## Am1 Ba1 Ga4 O8 (space group Imm2)
HSE06 results
calculated band gap: 0.41 eV

## Ce4CI2BrCl2 (space group C2/m)
HSE06 results
calculated band gap: 0.00 eV

## Cu5 Sb1 Zn1 (space group P4/mmm)
r2SCAN results
calculated band gap: 0.00 eV

## Ge1 Ni1 Sr2 (space group R3m)
HSE06 results
calculated band gap: 0.00 eV

## As1 Cu3 F12 (space group Im-3m)
r2SCAN results
calculated band gap: 0.00 eV

## CaBi2HfO6 (space group R3)
r2SCAN results
calculated band gap: 3.60 eV

## FrAuNpSe3 (space group Cmcm)
HSE06 results
calculated band gap: 1.37 eV

## Ca1 Mo2 O4 (space group Pnma)
HSE06 results
calculated band gap: 2.83 eV

## C12H7BrCl2O3S (space group P-1)
HSE06 results
calculated band gap: 4.30 eV

## Cd1 Ga1 Sb1 Te1 (space group R3m)
HSE06 results
calculated band gap: 0.69 eV

## lawsonite (CaAl2Si2O7(OH)2·H2O) (space group Cmcm)
HSE06 results
calculated band gap: 7.18 eV

## Sr2Cu2O5 (space group Ima2)
r2SCAN results
calculated band gap: 0.00 eV

## orthorhombic perovskite SrPbO3
HSE06 results
calculated band gap: 1.38 eV
experiment: band gap 1.76 eV (optical)

## Br6 K2 Mn1 V1 (space group P21/c)
HSE06 results
calculated band gap: 3.43 eV

## Hg2 Li1 S4 Tl1 (space group I-42m)
HSE06 results
calculated band gap: 1.33 eV

## Sr5Pd2Au2 (space group Cmce)
r2SCAN results
calculated band gap: 0.00 eV